compound	symmetry	system	lab value	functional	remark	result
rhombohedral LuAl<sub>3</sub>O<sub>6</sub>	R3	-	-	GGA-PBE	-	reciprocal of the direction-averaged inverse hole effective mass 2.394 m0; arithmetic mean of the Voigt and Reuss shear moduli 100.3 GPa; VRH-averaged elastic modulus E 255.4 GPa; elastic stiffness c11 366.6 GPa; elastic stiffness c12 158.1 GPa
monoclinic InGa<sub>2</sub>Al<sub>3</sub>P<sub>6</sub>	Cm	[001] axis strained uniaxially by -1.6%	-	GGA-PBEsol	-	first-shell P bond distance (max.) 2.526 angstrom; average lateral strain 0.546 %
RuIr	P-6m2	-3.6% biaxial strain in the (0001) plane, other dimensions held	-	CHGNet 0.3.0 (machine-learned potential)	-	minimum optical phonon frequency ω<sub>min</sub> at the Γ point (imaginary modes negative) 103.5 cm^-1
Sn3S2Se4	P3m1	-	-	PBE+D3(BJ)	-	mean atomic volume 24.4 Å³/atom
rhombohedral Na<sub>2</sub>TaNbO<sub>6</sub>	R-3	-	-	GGA-PBE	doubtful	electron effective mass m* 0.48 m0
tetragonal Ni<sub>2</sub>Zn<sub>2</sub>SbAs	P4mm	-	-	PET-OMat-S (machine-learned potential)	-	arithmetic mean of the Voigt and Reuss shear moduli 24.09 GPa; VRH-averaged elastic modulus E 67.28 GPa; elastic stiffness c11 126.4 GPa; elastic stiffness c12 123.0 GPa; elastic stiffness c13 76.55 GPa; elastic stiffness c33 167.9 GPa
T-lanthanum cuprate	I4/mmm	[001] axis strained uniaxially by -1%	-	r²SCAN	-	calculated energy band gap 0.00 eV
cubic barium zirconate	Pm-3m	-1% isotropic strain within the (111) plane	unstrained BaZrO3 (cubic perovskite, Pm-3m): a = 4.19 Å (295 K, powder XRD); unstrained BaZrO3 (cubic, Pm-3m): density 6.26 g/cm³ (theoretical density)	GGA-PBE	-	a 4.211 angstrom; volumetric mass density 6.153 g/cm^3; average distance from each atom to its closest neighbor 2.276 angstrom; smallest first-neighbour distance of oxygen 2.105 angstrom; first-shell O bond distance (max.) 2.105 angstrom; relative change in the (111) interplanar spacing 0.743 %
tetragonal Al<sub>5</sub>N<sub>2</sub>P<sub>2</sub>As	I-4m2	-	-	GGA-PBEsol	-	mean atomic volume 16.1 Å³/atom
monoclinic Zn<sub>6</sub>STe<sub>5</sub>	Cm	-	-	Stillinger-Weber (force field)	-	mean atomic volume 26.8 Å³/atom
Ga4AlAsPSb3	Cm	-3% uniaxial strain along [001]	-	PBE+D4	doubtful: it includes the strain energy of another functional's geometry	strain-induced change in total energy 2.323 meV/atom
LaFe4Sb12	Im-3	-	-	r²SCAN	-	net magnetic moment μ 0.06 μ_B/atom